Computed values

compound & symmetry & system & functional & remark & magnetic moment [μB/atom] & measured \\
\hline
Mn$_{2}$HfTeO$_{8}$ & Cmmm & - & DFT (PBEsol) & - & 0.50 & - \\
Hf4Cr3C2N5 & R3m & - & DFT-LDA & - & 0.47 & - \\
VMo$_{3}$S$_{7}$Te & P3m1 & cell parameters taken from TaMo$_{3}$S$_{7}$Te & BEEF-vdW & - & 0.07 & - \\
Ca$_{2}$GdIr & Cmcm & - & DFT (PBEsol) & - & 1.80 & - \\
TiCo4Ir3 & I4/mmm & at 9 GPa & mBEEF & doubtful: it relaxed to a cell whose proportions differ from the given one's by over 8% & 1.07 & - \\
Hf$_{2}$Co$_{3}$Fe & R$\bar{3}$m & - & DFT (PBEsol) & - & 0.51 & - \\
Mn$_{2}$NiIn$_{3}$ & P4/mmm & - & SOGGA & - & 0.98 & - \\
FePt$_{5}$ & Cmmm & FM & DFT (PBEsol) & - & 0.76 & - \\
PtCo$_{2}$PdNi$_{4}$ & Pmmm & - & DFT-LDA & - & 0.84 & - \\
MnPt$_{10}$ & C2/m & - & WC & - & 0.39 & - \\
NiTe2O6F2 & P-3 & - & N12 & - & 0.18 & - \\
FeAg$_{2}$CuO$_{4}$ & P2/m & - & DFT (PBEsol) & - & 0.14 & - \\
UAgGa & P6$_{3}$/mmc & - & PBEsol+SOC & - & 0.82 & - \\
TiTaO$_{4}$ & I$\bar{4}$m2 & - & DFT (PBEsol) & - & 0.11 & - \\
CoIr2Si4 & C2/m & - & optPBE-vdW & - & 0.05 & - \\
CrGa & Pm$\bar{3}$m & uniaxial [111] strain of +0.8% & MS0 & - & 0.00 & - \\
CrNi$_{2}$Al & P4$_{2}$/mmc & - & MGGAC & - & 1.20 & - \\
MnFeCo$_{3}$Ni$_{3}$ & Cccm & (001) plane strained biaxially by -1% & DFT (PBEsol) & - & 1.35 & - \\
L12 Fe$_{3}$Ga & Pm$\bar{3}$m & uniaxial ε_[111] = -2.25%, ε$_{⊥}$ = 0 & WC & - & 1.64 & - \\
HfRhCoGa & F$\bar{4}$3m & shear strain of +1.2% between the [110] and [001] directions & DFT (r2SCAN) & - & 0.25 & - \\
SrRuFeO$_{6}$ & P$\bar{3}$1c & (0001) plane strained biaxially by -3% & hybrid DFT (HSE06) & - & 0.67 & - \\
Mn$_{6}$CN$_{2}$ & P$\bar{3}$1m & under an applied pressure of 15 GPa & DFT-LDA & doubtful: it relaxed to a cell whose proportions differ from the given one's by over 8% & 0.00 & - \\
Hf2Pt2Co2ZnGa & P-4m2 & - & DFT (PBEsol) & - & 0.28 & - \\
1T-vanadium ditelluride & - & (0001) plane strained biaxially by -1.5% & DFT-LDA & - & 0.00 & - \\
MnSe & R-3m & - & HSE03 & - & 0.00 & - \\
FeCo3Au3 & Cm & +3% uniaxial strain along [100], other dimensions held & DFT (PBEsol) & - & 1.13 & - \\
CrNi$_{6}$Al & P4/mmm & - & PBEsol+SOC & - & 0.14 & - \\
Cr3MnSe8 & R-3m & -1.5% biaxial strain in the (0001) plane & r2SCAN+rVV10 & - & 0.82 & - \\
Cr$_{3}$AgSe$_{8}$ & C2/m & AFM stacking of FM (010) layers & HSEsol & - & 0.00 & - \\
MnCo2Sn & Fm-3m & +1.5% biaxial strain in the (111) plane, other dimensions held & hybrid DFT (HSE06) & - & 1.58 & unstrained MnCo2Sn (Fm-3m): saturation moment per atom 1.258 μB (5 K, SQUID magnetometry) \\
ScNbMnFe & P4$_{2}$/mmc & (001) plane strained biaxially by +3% & DFT (PBEsol) & - & 0.14 & - \\
ordered Hf$_{0.75}$Ti$_{0.25}$Fe$_{2}$ & R3m & (10$\bar{1}$0) plane strained biaxially by +0.75% & DFT (r2SCAN) & doubtful & 1.21 & - \\